Computed values

* R-phase bismuth ferrite: PBE0 E_form -1.43 eV/atom
* titanite-type CaSi₂O₅: optB86b-vdW E_form -3.04 eV/atom [expt.: CaSi2O5 (P-1): formation enthalpy = -2483 kJ/mol (by high-temperature oxide melt calorimetry)]
* Bi₁₂SiO₂₀ (bismuth silicon oxide) (I23, no. 197): PBE cell length a 10.282 angstrom [expt.: a = 10.1 Å (cubic, single crystal)]
* niobium iron antimonide half-Heusler: vdW-DF-cx bulk elastic modulus 181 GPa
* TaCl₄ (tantalum tetrachloride) (C2/m, no. 12): r²SCAN atomization energy per atom 4.20 eV/atom
* sulvanite-type copper niobium selenide: vdW-DF2 cell length a 5.893 angstrom [expt.: a = 5.654 Å (powder)]
* CaFe₄Sb₁₂ (Im3̄, no. 204): HSE06, corrected for spin-orbit coupling E_form -0.04 eV/atom
* K₂Au₂SnS₄ (P1̄, no. 2): r2SCAN+D3 cell length a 7.246 angstrom, b lattice parameter 8.144 angstrom, c-axis length 9.056 angstrom, angle between the b and c axes 72.41 °, lattice angle β 82.67 °, unit-cell parameter γ 69.00 °
* tetragonal tungsten disilicide: rev-vdW-DF2 cell length a 3.224 angstrom, c-axis length 7.855 angstrom [expt.: a = 3.211 Å (tetragonal)]
* C15 ScIr₂ (Fd3̄m, no. 227): HSE06 cell length a 7.339 angstrom [expt.: a = 7.348 Å (C15)]
* CsTmCdTe₃ (Cmcm, no. 63): PBE volume per atom 38.6 Å^3/atom [expt.: volume = 36.54 Å³/atom (293 K, diffraction)]
* mullite-type BiMn₂O₅: r2SCAN0 volume per atom 11.4 Å^3/atom [expt.: volume = 11.59 Å³/atom (diffraction)]
* cubic spinel zinc gallate: r2SCANh (remark: without LO-TO splitting) highest-frequency Γ mode without LO–TO splitting 725 cm-1 [expt.: highest zone-centre phonon = 706 cm⁻¹ (powder, Raman)]
* hexagonal lanthanum oxide (P3̄m1, no. 164): AM05, Reuss's bound, as under hydrostatic pressure bulk elastic modulus 113 GPa [expt.: bulk modulus = 102 GPa (powder, high-pressure X-ray diffraction)]
* rock-salt ThN (Fm-3m): BEEF-vdW E_form -1.52 eV/atom [expt.: formation enthalpy = -389 kJ/mol (NaCl type)]
* spinel CdIn2O4 (Fd-3m): PBEsol volume per atom 13.8 Å^3/atom [expt.: volume = 13.75 Å³/atom (diffraction)]
* Bi7O5F11 (C2): r²SCAN atomization energy per atom 3.93 eV/atom
* Li₂SO₄·H₂O (P2₁, no. 4): PBEsol static dielectric constant κ 5.1 [expt.: static permittivity = 10.3 (298 K, component eps22)]
* HgIn2Se4 (I-4), on the r2SCAN+rVV10 structure: HSE06 calculated minimum vertical gap between the valence and conduction bands 1.45 eV [expt.: band gap = 1.45 eV]
* CuSCN (Pbca), on the r2SCAN structure: PBE0 calculated minimum vertical gap between the valence and conduction bands 4.47 eV [expt.: CuSCN (rhombohedral beta-CuSCN, R3m): smallest direct gap = 3.84 eV (film, UV-vis absorption)]
* CsSnI₃ (cesium tin iodide) (Pnma, no. 62), structure from r2SCAN with the rVV10 vdW correction: PBE0 (remark: it relaxed far from the starting structure) calculated electronic band gap 1.63 eV
* LaPdBi (F-43m): PBEsol volume per atom 26.7 Å^3/atom
* AgInTe2 (I-42d), on the r2SCAN+rVV10 structure: r2SCAN+rVV10 with independent particles and r2SCAN+rVV10's gap (remark: at long wavelengths) refractive index 3.19, n_max − n_min 0.00114 [expt.: refractive index = 3.4 (chalcopyrite)]
* cubic BAs (F-43m), on the r2SCAN structure: HSE06 calculated electronic band gap 1.83 eV [expt.: band gap = 1.81 eV (cubic)]
* rock-salt strontium oxide: r2SCANh cell length a 5.151 angstrom [expt.: a = 5.16 Å (cubic)]
* marcasite iron ditelluride: r2SCAN+D4 spin moment at the Fe site 0.00 Bohr magnetons
* GdIn₃ (Pm3̄m, no. 221): r2SCAN+rVV10 volume per atom 24.4 Å^3/atom
* CsCl-type CsI (Pm-3m): PBE longitudinal acoustic velocity (v_L) 2.01 km s⁻¹, v_T 1.14 km s⁻¹, Debye temperature θ_D 100 K [expt.: longitudinal speed of sound = 2.212 km/s (CsCl structure, polycrystal, derived from elastic constants and density, VRH average), transverse speed of sound = 1.276 km/s (CsCl type, 286 K, Hill average from single-crystal constants, ultrasonic pulse), Debye temperature = 100 K]
* Bi₂MnTe₄ (manganese bismuth telluride) (R3̄m, no. 166): r2SCAN0 volume per atom 33.0 Å^3/atom [expt.: volume = 31.69 Å³/atom (diffraction)]
* Fe₃Al₂Si₄ (Cmcm, no. 63): LDA E_form -0.53 eV/atom
* CuAs2O4 (P42/mbc): revPBE (remark: it relaxed far from the starting structure) cell length a 10.823 angstrom, c-axis length 5.701 angstrom [expt.: a = 8.57 Å (trippkeite, X-ray powder diffraction)]
* manganese metasilicate clinopyroxene: PBE0 calculated electronic band gap 4.96 eV